Simulation summary

1. Ba2In2O5 (Ima2): LDA calculated widest gap in the density of states around EF 0.989 eV, calculated gap between the highest occupied and lowest unoccupied levels 0.989 eV [lab value: optical gap 2.94 eV (at an unstated temperature, by diffuse reflectance spectroscopy, on a polycrystal)]
2. GaSb, slab cut parallel to the (110) plane, ≈11 Å thick, Sb → As substitution at the outermost Sb sites: PBE0@PBE electron affinity χ 3.76 eV
3. wollastonite (CaSiO3) (No. 2), substitutional In impurity at the Si site (site 2 of 3), sublattice concentration 1/6: LDA (remark: doubtful: it includes the strain energy of another functional's geometry) energy of substitution 8.00 eV
4. LiTiO2 (I41/amd): GGA-PBE lattice constant a 4.068 Å, unit cell dimension c 8.500 Å
5. CaLa5 (No. 12), (010) surface, slab thickness = 7.5 Å: GGA-PBEsol work function φ 1.96 eV
6. MgCd2Zn3O6 (No. 156), substitutional Ag impurity at the Zn site (site 2 of 3), sublattice concentration 1/9: LDA (remark: doubtful: the moment doesn't fit the electron count, so bands are partly filled on this k-mesh) calculated gap between the highest occupied and lowest unoccupied levels 0.000 eV
7. Sb2S3 (No. 12), 2D slab, layer count 2: LDA electron affinity χ 5.06 eV
8. TiAl (No. 129): r2SCAN+rVV10 (remark: doubtful: it includes the strain energy of another functional's geometry) ΔHf -0.19 eV per atom [lab value: TiAl (P4/mmm): formation enthalpy -73 kJ/mol (from fcc Al and alpha-Ti)]
9. Sb2AsS2 (No. 12), neutral Sb-on-As antisite defect, 30-atom supercell, elemental reference states: r²SCAN defect formation enthalpy ΔHf 0.16 eV
10. hexagonal antiperovskite Ba3NSb (No. 194): r²SCAN volume per atom 33.3 A^3/atom
11. wurtzite CdTe: optB88-vdW volume per atom 36.5 A^3/atom [lab value: CdTe (F-43m): volume 34.01 Å³/atom (diffraction)]
12. L12 AuCu3 (Pm-3m), (111) surface, 4.3 Å film: GGA-PBE DOS within ~0.2 eV of EF 0.306 states/eV per atom
13. Ta2NbN3 (P-62c), (10-10) surface, 13.5 Å film: PET-OMat-S (machine-learned potential) surface energy σ 2.70 J/m^2
14. Sb2Se3 (No. 62), 2D slab, 1 monolayer: PBE+D3 directionally averaged hole effective mass (harmonic mean) 0.598 m0
15. L10 NiPd, (110) surface, slab thickness = 5.7 Å: GGA-PBEsol surface energy σ 2.12 J/m^2
16. Sb4Te5Se (No. 1): LDA calculated gap between the highest occupied and lowest unoccupied levels 0.168 eV
17. ScAlN2 (Pmmn): GGA-PBEsol volume per atom 9.8 A^3/atom
18. ZnTe (F-43m): PBE+D3 me* 0.08 m0 [lab value: electron mass 0.13 m_e]
19. PtNiGeSi (P21/m): GGA-PBE lattice constant a 5.379 Å, lattice constant b 3.576 Å, unit cell dimension c 6.090 Å, ρ_calc 10.05 g/cc, nearest-neighbor distance averaged over all atoms 2.386 Å, conventional unit-cell parameter β 90.05 deg
20. CsAsF6 (No. 148): GGA-PBEsol calculated min. direct gap 4.797 eV
21. SrVN2 (No. 14), (010) surface, slab thickness = 3.7 Å: GGA-PBE work function φ 1.56 eV
22. LiGaAsI (No. 160), substitutional Cd impurity at the Li site, dopant: Cd, 14.3%: WC calculated widest gap in the density of states around EF 0.526 eV, calculated gap between the highest occupied and lowest unoccupied levels 0.000 eV
23. HfWO4 (No. 7), substitutional F impurity at the O site (site 4 of 4), sublattice concentration 1/16: r²SCAN lattice constant a 5.088 Å, lattice constant b 4.988 Å, unit cell dimension c 5.358 Å, mean dopant–neighbour distance over the 3 closest atoms 2.235 Å, atomic volume change ΔΩ/Ω0 0.979 %
24. CdZnO2 (No. 156), substitutional Cu impurity at the Cd site (site 1 of 3), sublattice concentration 1/9: GGA-PBE (remark: doubtful: the moment doesn't fit the electron count, so bands are partly filled on this k-mesh) M_tot per cell 1.124 μB, largest atomic spin magnetic moment 0.620 μB